Computed values

Within PBEsol, PbSnZr₂O₆ (P4/mmm) is found to have a lattice parameter a of 4.135 Å, a lattice constant c of 8.270 Å, a crystal density of 7.097 g/cm^3 and a nearest-neighbor distance averaged over all atoms of 2.237 Å. BaSrHfPbO₆ (Pmm2) was studied in SevenNet-0 (machine-learned potential), where its average volume per atom equals 15.3 Å³ per atom. Within EAM (force field), MgAu2Al (P63/mmc) (-3% uniaxial strain along [0001]) is found to have a strain energy of 6.906 meV/atom and a uniaxial normal stress (compression negative) of -4.051 GPa. NaAgCl₂ (P4/mmm) was studied in PBEsol, where its second-order elastic constant C33 equals 72.19 GPa and its second-order elastic constant C44 equals 9.66 GPa. MgZn₅O₆ (P3m1) (-1.5% biaxial strain in the (10-10) plane) was studied in PBEsol, where its strain energy equals 3.170 meV/atom and its average in-plane stress (tensile positive) equals -2.666 GPa. Within MACE-MPA-0 (machine-learned potential), WSiC₂ (I4̄2d) is found to have a softest optical mode frequency at q = 0 (negative if unstable) of 103.8 cm-1. Within PET-MAD-S 1.6 (machine-learned potential), ordered Cd₀.₅Zn₀.₅S (P3m1) (+1.5% uniaxial strain along [1-100]) is found to have an average volume per atom of 22.5 Å³ per atom. Experimentally, ScN (Fm-3m) at ambient pressure has a volume of 10.94 Å³/atom (diffraction). Within LDA, B1 scandium mononitride (at 10 GPa) is found to have an average volume per atom of 10.4 Å³ per atom. ordered SnS₀.₈Se₀.₂ (Immm) (+2% biaxial strain in the (001) plane) was studied in PBE, where its strain energy equals 6.046 meV/atom and its average in-plane stress (tensile positive) equals 1.880 GPa. Within PBE+SOC, K₂HgO₂ (I4/mmm) (+0.5% uniaxial strain along [110]) is found to have a strain energy of 0.100 meV/atom and a uniaxial normal stress (compression negative) of 0.296 GPa. In experiments on Cu (Fm-3m), the volume is 11.60 Å³/atom (diffraction). fcc copper was studied in PET-OMAD-S (machine-learned potential), where its average volume per atom equals 11.3 Å³ per atom. In₂GeSiO₇ (Cm) was studied in LDA (remark: doubtful), where its mh* (harmonic average over directions) equals 2.529 mₑ. In the lab, BiTaO4 (Pnna) shows a volume of 13.72 Å³/atom (diffraction). Within MACE-MPA-0 (machine-learned potential), bismuth tantalate (BiTaO₄) (Cmmm) is found to have an average volume per atom of 14.6 Å³ per atom. ordered Cd₀.₆Zn₀.₄S₀.₆Se₀.₄ (Cm) (+3.38% shear strain between [001] and [010]) was studied in PET-OMAD-S (machine-learned potential), where its strain energy equals 1.502 meV/atom and its stress in shear equals 0.601 GPa. Ba₂SnTiO₆ (Amm2) (-1% biaxial strain in the (001) plane) was studied in PBEsol, where its strain energy equals 2.968 meV/atom and its average in-plane stress (tensile positive) equals -3.403 GPa. TiPdSi (F-43m) was studied in PET-OMat-S (machine-learned potential), where its longitudinal sound speed in the polycrystalline material equals 6.252 km/s, its transverse acoustic velocity vT in polycrystalline form equals 3.192 km/s and its θD from the mean sound velocity equals 415.1 K. Within PBE, a 2D form of WReS₄ (+1% biaxial strain in its plane) is found to have an electron work function of 4.29 eV. GeSi7C8 (R3m) was studied in SevenNet-l3i5 (machine-learned potential), where its softest optical mode frequency at q = 0 (negative if unstable) equals 81.88 cm-1. Within PBE, BiRuO3 (R3c) (+1.6% biaxial strain in the (0001) plane) is found to have an average volume per atom of 12.5 Å³ per atom. Experiment gives Bi2Te2Se (kawazulite, rhombohedral tetradymite-type, R-3m) a band gap of 0.3 eV (single crystal, 295 K, infrared reflectance with Kramers-Kronig analysis). Bi₂Te₂Se (R3m) was studied in GLLB-SC, where its calculated direct gap Eg,dir equals 0.852 eV. Within PBE, Li₂FeSe₃ (Cm) is found to have a mean density of states in a window of roughly ±0.4 eV centred on EF of 0.498 states/eV per atom and a max. atomic spin moment ms of 2.444 μ_B. Within rev-vdW-DF2, PbSnSSe (R3m) is found to have an average volume per atom of 34.2 Å³ per atom. Within PW91, Ru₃Co₂Al₅ (P2/m) (+1.5% uniaxial strain along [100]) is found to have a calculated Eg of 0.00 eV. Within PBE, TaTiCN (P3m1) (remark: doubtful) is found to have a mean magnitude of the group velocity on the Fermi surface of 3.675 10⁵ m/s. ordered ZnSe₀.₅Te₀.₅ (P3m1) was studied in PBE+D3(BJ), where its CBM effective mass equals 0.10 mₑ. Cs₄CdMn₃F₁₂ (R3̄m) was studied in PBE+U, where its lattice parameter a equals 6.438 Å and its lattice constant c equals 31.62 Å. Within PBE, LuOs₂Si₂ (I4/mmm) is found to have a c-axis resistivity scaling figure of merit (ρ0λ) of 9.552 10⁻¹⁶ Ω m². Within PBEsol, B₂NP (R3m) (remark: without LO-TO splitting) is found to have a highest optical phonon frequency at Γ of 988 cm-1. Within PBEsol, CoPd₃Ni₂ (C2/m) (-4.5% uniaxial strain along [001], other dimensions held) is found to have a calculated Eg of 0.00 eV. Within PBEsol, NiCdInZn (P4mm) (on the lattice of PtCdInZn) is found to have a mean density of states in a window of roughly ±0.2 eV centred on EF of 0.349 states/eV per atom and a mean magnitude of the group velocity on the Fermi surface of 7.485 10⁵ m/s. Within PET-OMAD-S (machine-learned potential), ordered Ge₀.₆Si₀.₄ (R3̄m) (-1.2% biaxial strain in the (0001) plane) is found to have a strain energy of 3.267 meV/atom and an average in-plane stress (tensile positive) of -2.062 GPa. ordered CdSe₀.₂₅Te₀.₇₅ (P3m1) (-2% biaxial strain in the (0001) plane) was studied in PBEsol, where its strain energy equals 6.652 meV/atom and its average in-plane stress (tensile positive) equals -1.538 GPa.